Computed values

We ran TPSS on In4AsN3 (Pm-3m) (remark: doubtful) and found that its N(E) within ~0.4 eV of E_F is 0.211 states/eV per atom.
We ran r²SCAN+rVV10 on 1T-PtSe2 (P-3m1) (under -1.5% of biaxial strain in the (0001) plane) and found that its N(E) within ~0.4 eV of E_F is 0.218 states/eV per atom.
When ThCr2Si2 (I4/mmm) is calculated with r2SCAN, the N(E) within ~0.4 eV of E_F is 0.429 states/eV per atom and the largest atomic spin magnetic moment is 2.734 μB. Measurements on it find an ordered moment of 1.2 μB (for Cr, give or take 0.15, at 1.5 K, by neutron diffraction, on a powder).
When ZrMoPt4Si6 (Pm) is calculated with LDA, the N(E) within ~0.4 eV of E_F is 0.288 states/eV per atom.
We ran PBE on ZnAl3C3 (R3m) (remark: doubtful) and found that its N(E) within ~0.4 eV of E_F is 0.387 states/eV per atom.
We ran r2SCAN on ordered Sn0.2Ge0.8 (Imm2) and found that its N(E) within ~0.4 eV of E_F is 0.033 states/eV per atom.
We ran LDA on a neutral Zr antisite on the vanadium site (Zr_V) in ZrTiVN3 (P3m1) (24-atom cell) and found that its N(E) within ~0.4 eV of E_F is 0.466 states/eV per atom, its net spin magnetization integrated over the cell is 0.002 μB and its largest atomic spin magnetic moment is 0.001 μB.
We ran PBE+D3(BJ) on a substitutional N impurity at the S site (N_S) in TaSTe (P-6m2) (12.5% N) (remark: doubtful) and found that its N(E) within ~0.4 eV of E_F is 0.792 states/eV per atom.